Calculated properties

| compound | symmetry | system | method | remark | theoretical lowest direct bandgap [eV] | experimental value |
|---|---|---|---|---|---|---|
| S2 Zn1 | Pa-3 | - | r²SCAN | - | 2.03 | - |
| Ge1 In2 Na2 S6 | Cc | - | HSE06+D3 | - | 3.38 | band gap = 3.17 eV (powder, 298 K, UV-vis diffuse reflectance) |
| BiVO2(SeO3)2 | P21/c | - | PBE+U | it relaxed far from the starting structure | 2.71 | - |
| I2 O6 Pd1 | Pbca | - | r2SCANh | - | 2.58 | - |
| Cu1 La1 O1 Te1 | P4/nmm | - | HSE06+D3 | - | 2.11 | band gap = 2.3 eV (ZrCuSiAs type, direct) |
| Pb4V2O4(Se2O5)(SeO3)4 | Fdd2 | - | r2SCAN0 | - | 4.67 | - |
| Cs2CdSn3Se8 | P212121 | - | revPBE+D3 | - | 1.10 | band gap = 2.16 eV (orthorhombic) |
| Cu2 S4 Si1 Zn1 | Pmn2_1 | - | PBE+D3 | - | 1.43 | smallest direct gap = 3.32 eV (wurtz-stannite, 300 K) |
| Ba2 Bi1 In1 Se5 | Cmc2_1 | geometry optimized at the r²SCAN+rVV10 level | B3LYP | - | 2.39 | - |
| alpha-Sb2Te3 | - | - | HSE06+D3 | - | 0.20 | - |
| Bi2 Pb3 S6 | Cmcm | - | HSEsol | - | 1.04 | - |
| sulvanite Cu3NbSe4 | P-43m | - | r2SCAN0 | - | 3.64 | smallest direct gap = 2.45 eV (powder, optical absorption) |
| Cu1 Rb1 Se3 Zr1 | Cmcm | - | HSE | - | 1.05 | band gap = 0.95 eV (diffuse reflectance) |
| Cu2ZnGeSe4 | I-4 | - | r2SCAN0 | - | 2.13 | band gap = 1.38 eV (powder, diffuse reflectance) |
| Ag2 K1 P1 S4 | I-42m | - | revTPSS | - | 1.77 | - |
| cubic SiB6 | - | - | PBE+D3 | D3 may have made this false | 0.61 | SiB6 (Pnnm): band gap = 0.5 eV (approximate) |